* zirconium tin nitride Zr3SnN in Cmcm: the bands' velocities (r²SCAN, with PBEsol's spin-orbit correction) unscreened free-carrier plasma energy (r2SCAN meta-GGA, any SOC correction included) 3.36 eV
* Sc3Te2S2 in C2/m: Ziman's formula (on r²SCAN's electron-phonon coupling, with PBEsol's spin-orbit correction) relative increase in electron-phonon resistivity with temperature at 300 K in r²SCAN (spin-orbit correction included, if any) 0.375 % per K
* defect chalcopyrite cadmium indium selenide in I-4: HSE06+D3 calculated minimum direct band gap 1.88 eV, crystal density 5.67 g/cc, decomposition energy ΔEd (compound minus competing phases) -30 meV per atom [experiment: smallest direct gap = 1.49 eV (β, absorption edge), density = 5.54 g/cm³ (β)]
* La4ThBi5 in I4/m, (310) surface: r²SCAN+rVV10 work function 3.5 eV
* ZrFe4Al intermetallic in F-43m: r²SCAN compression modulus 132 GPa
* AgI (silver monoiodide) in P63mc: r²SCAN+rVV10 atomic volume 32 Å³/atom [experiment: AgI (P6mm): volume = 34.45 Å³/atom (diffraction)]
* In4 S1 Se3 in Cm, temperature: 300, bands: hse06, carriers: electrons, doping: 19: perturbation theory (r²SCAN) high-frequency dielectric constant ε∞ used in the AMSET calculation 7.0
* Na3CrF6 (trisodium hexafluorochromate) in P21/c: r²SCAN atomic volume 12 Å³/atom [experiment: volume = 12.39 Å³/atom (diffraction)]
* lanthanum niobium silicide LaNbSi3 in P63/mmc, wavelength: 633, thickness: 10: PBEsol average C_abs/V of a small sphere in water (λ = 400–700 nm) 8.9 μm² per μm³, average C_abs/V of a small sphere in water (λ = 700–1350 nm) 3.9 μm² per μm³, mean interband contribution to Im ε between 800 and 2500 nm 22.7
* sulvanite-type Cu3VTe4 in P-43m, temperature: 900, carriers: electrons, doping: 19: AMSET, without screening, in r²SCAN with spin-orbit coupling n-type carrier mobility at 900 K computed with AMSET 5 cm²/(V s), thermoelectric power from AMSET for 10¹⁹ electrons/cm³ at 900 K -552 μV K⁻¹, maximum n-type power factor at 900 K (AMSET) 30.9 μW/(cm K²)
* lanthanum dysprosium indium oxide LaDyIn2O6 in Pmn21: r²SCAN+rVV10 (remark: without LO-TO splitting) highest optical phonon frequency at Γ 624 cm-1
* VNi in P4/mmm, (110) surface, no spin: r²SCAN surface energy γ 2.9 J m-2
* lithium promethium telluride LiPmTe2 in P3m1, temperature: 300: r²SCAN largest eigenvalue of κ_lat (r2SCAN, phonon BTE, T = 300 K) 4.94 W m⁻¹ K⁻¹, direction-averaged phonon thermal conductivity of the isotopically pure crystal at 300 K from the Boltzmann transport equation with r2SCAN 4.19 W m⁻¹ K⁻¹, four-phonon (4ph) share of scattering among the phonons responsible for heat transport at 300 K from the Peierls–Boltzmann equation in r2SCAN 12.9 %, thermal-conductivity-weighted median phonon mean free path at 300 K from r2SCAN BTE calculations 56.9 nm, lattice contribution to the thermal conductivity along a at 300 K (Boltzmann transport, r2SCAN functional) 4.94 W m⁻¹ K⁻¹, κ_lat,b (300 K, BTE, r2SCAN) 4.94 W m⁻¹ K⁻¹
* magnesium titanium oxide MgTi2O4 in Cc: r²SCAN+U crystal density 4.13 g/cc, decomposition energy ΔEd (compound minus competing phases) 97 meV per atom [experiment: MgTi2O4 (spinel, Fd-3m): density = 4.05 g/cm³ (pycnometry)]
* Mn3Pd7 intermetallic in C2/m, (001) facet: r²SCAN surface energy γ 1.8 J m-2
* LaCu2In2 intermetallic in C2/m, start: r²SCAN: G₀W₀@r²SCAN Fermi-level renormalisation factor Z from single-shot GW on r²SCAN 0.72, G0W0/r2SCAN relative band narrowing at EF -7 %, G0W0 occupied bandwidth (r2SCAN starting point) 9.14 eV
* manganese protactinium oxide Mn3PaO6 in P1: r²SCAN, with HSE06's ε∞ highest Γ-point phonon frequency including LO–TO splitting 686 cm-1
* trirutile-type lithium hexafluorotitanate: HSE06 calculated bandgap energy 6.9 eV
* lanthanum molybdenum oxide La6MoO12 in R-3: r²SCAN+rVV10 enthalpy of formation -3.5 eV per atom
* C1 N2 O1 Sr2 in C2/c: BSE on r²SCAN X-ray linear dichroism (XLD) at the carbon K edge 19.00 Mb, redshift of the first carbon K-edge peak from the conduction band onset by the Bethe-Salpeter equation 3.2 eV
* Mn7Ni9 in I4/mmm: r²SCAN (remark: the magnetic order is undecided) largest atomic magnetic moment 3.65 μ_B, volume magnetization μ0M 0.35 T, unsigned degree of spin polarisation at EF 73 %, energy by which FM order is favored over the best competing order -3 meV per magnetic atom
* Sc4GeTe3 in P2/c: r²SCAN, from the optical spectrum Drude plasma frequency 2.92 eV
* Pd2InGa intermetallic in P63/mmc, (10-10) facet: r²SCAN surface energy γ 1.3 J m-2
* hafnium zirconium carbide HfZr3C2 in R-3m: r²SCAN, harmonic lowest zone-centre optical mode frequency calculated with r2SCAN (negative if imaginary) 134 cm-1, highest q = 0 phonon frequency from the analytic part of the r2SCAN dynamical matrix 627 cm-1, r2SCAN minimum phonon frequency ω_min over cell-doubling modes (< 0 if imaginary) 67 cm-1, frequency of the leading phonon instability in r²SCAN (negative, 0 if no mode is unstable) 0 cm-1, phonon cutoff frequency from r2SCAN 628 cm-1, avg. phonon freq. (DFT, r2SCAN) 300 cm-1
* Ag1 Ge1 In1 Se4 in I-4: DD-RSH-CAM with spin-orbit coupling calculated bandgap energy 2.1 eV [experiment: Ag1 Ge1 In1 Se4 (tetragonal): band gap = 1.58 eV]
* SrPrIr4 intermetallic in F-43m: r²SCAN with the coupling to phonons Sommerfeld constant γ from r2SCAN 54.44 mJ/(mol K²)
* Ga4 Se3 Te1 in P63mc: r²SCAN+rVV10 largest eigenvalue of κ_lat (r2SCAN, phonon BTE, T = 300 K) 17.88 W m⁻¹ K⁻¹
* Ag2 S1 Si1 Te3 Zn1 in Cm: HSE06 enthalpy of formation -0.3 eV per atom
* marcasite-type nickel diselenide: PBEsol enthalpy of formation -0.3 eV per atom [experiment: NiSe2 (Pa-3): formation enthalpy = -109 kJ/mol (give or take 0.044, at 298 K)]
* thallium tantalum oxide Tl3TaO4 in Imm2, (110) facet: r²SCAN surface energy γ 0.3 J m-2
* zirconium thallium oxide Zr3TlO in Cmcm: phonons alone in PBEsol, at 300 K 300 K mean free path of conduction electrons 4.0 nm
* AcIr3Zn2 intermetallic in P6/mmm: r²SCAN net magnetic moment μ 0.0 Bohr magnetons per atom